DFT results

Calculations on C8H8N2O2 (space group C2/c) (at 3 GPa) with r2SCAN+D3(BJ) yield a unit cell dimension a of 9.195 Å, a lattice parameter b of 10.38 Å, a lattice constant c of 7.450 Å, a D_calc of 1.739 g/cm3, a mean distance to the closest neighbouring atom of 1.115 Å and a d_min(C–first shell) of 1.078 Å. Experiment gives C8H8N2O2 (C2/c) a = 10.186, b = 11.051, c = 7.654 Å (133 K, on the paper's own axes).